GGA-PBE run on CePt2 (Fd-3m) finished: formation energy = -1.00 eV atom⁻¹
r²SCAN run on MgTa4C5 (I4/mmm) finished: formation energy = -0.46 eV atom⁻¹
r²SCAN+rVV10 run on SnI₂ (stannous iodide) (Pnma) finished: formation energy = -0.51 eV atom⁻¹; vs measured: SnI2 (C2/m): formation enthalpy -34.4 kcal/mol (298 K)
r²SCAN run on L12 Pd₃Ti finished: formation energy = -0.65 eV atom⁻¹; vs measured: Pd3Ti (P63/mmc): formation enthalpy -260 kJ/mol
r²SCAN+U run on VTiF₇ (Imma) finished: formation energy = -3.37 eV atom⁻¹
GGA-PBE run on ZnMoO₄ (zinc molybdenum oxide) (P6₃mc) finished: formation energy = -1.85 eV atom⁻¹; vs measured: ZnMoO4 (P-1): formation enthalpy -1139.7 kJ/mol
r²SCAN run on CsNiC₂N₂Cl (I4/mmm) finished: formation energy = -0.50 eV atom⁻¹
r²SCAN run on CuFeBaAs₂ (P2₁/c) finished: formation energy = -0.69 eV atom⁻¹
r²SCAN+rVV10 run on monocarbonate AFm (Ca₄Al₂(CO₃)(OH)₁₂·5H₂O) finished: formation energy = -1.77 eV atom⁻¹; vs measured: formation enthalpy -8250 kJ/mol for Ca4Al2(CO3)(OH)12(H2O)5 (298 K)
r²SCAN run on Al₃NiZr₃Si₂ (P6̄2m) finished: formation energy = -0.75 eV atom⁻¹
r²SCAN run on Mo₂NaRb₃O₈ (P3̄m1) finished: formation energy = -2.27 eV atom⁻¹
r²SCAN run on ZnIrZrLu (P4/nmm) finished: formation energy = -0.68 eV atom⁻¹
r²SCAN run on Li₂NaF₃ (Cmc2₁) finished: formation energy = -3.04 eV atom⁻¹
r²SCAN run on Cs2PdHg (Fm-3m) finished: formation energy = 0.01 eV atom⁻¹
r²SCAN run on LuB3C (Cmmm) finished: formation energy = -0.39 eV atom⁻¹
r²SCAN+rVV10 run on Ag2ZnGeTe4 (I-4) finished: formation energy = -0.18 eV atom⁻¹
r²SCAN+U run on NiLiF₄ (P2) finished: formation energy = -2.28 eV atom⁻¹
GGA-PBEsol run on Ag₁₅Ni₂O₃ (P3̄m1) finished: formation energy = -0.19 eV atom⁻¹
r²SCAN+rVV10 run on FeLi₂I₄ (P4̄2m) finished: formation energy = -0.88 eV atom⁻¹
r²SCAN run on MnHfGe (P6̄2m) finished: formation energy = -0.63 eV atom⁻¹
r²SCAN run on Cd₃V₂O₈ (cadmium orthovanadate) (P1̄) finished: formation energy = -2.03 eV atom⁻¹
r²SCAN run on Bi2WO6 (Aea2), no spin finished: formation energy = -1.84 eV atom⁻¹; vs measured: Bi2WO6 (Pca21): formation enthalpy -1441 kJ/mol (oxide-melt solution calorimetry)
LAK run on SrMg5P4 (I-4m2) finished: formation energy = -0.84 eV atom⁻¹
GGA-PBE run on Al₅Cu₂Ni₇ (R3̄m) finished: formation energy = -0.50 eV atom⁻¹
r²SCAN run on MnCo₃S₈ (R3̄) finished: formation energy = -0.49 eV atom⁻¹
r²SCAN+U+rVV10 run on CrMn₂Br₆ (Pnnm) finished: formation energy = -1.11 eV atom⁻¹
r²SCAN+rVV10 run on Rb2SrMgBi2 (Pmc21) finished: formation energy = -0.73 eV atom⁻¹
r²SCAN run on ThFe3Al2 (P6/mmm) finished: formation energy = -0.20 eV atom⁻¹
r²SCAN+U run on VCoLiSiO₆ (C2) finished: formation energy = -2.39 eV atom⁻¹
r²SCAN run on CdTiO₃ (cadmium metatitanate) (P2₁/c) finished: formation energy = -2.49 eV atom⁻¹; vs measured: CdTiO3 (phase not stated): formation enthalpy -1231.8 kJ/mol, or -2.5535 eV/atom (298 K)
r²SCAN+rVV10 run on KCsGe₂Cl₆ (Fm3̄m) finished: formation energy = -1.52 eV atom⁻¹
r²SCAN run on TbRh2Pd2Cd3 (Pn-3m) finished: formation energy = -0.52 eV atom⁻¹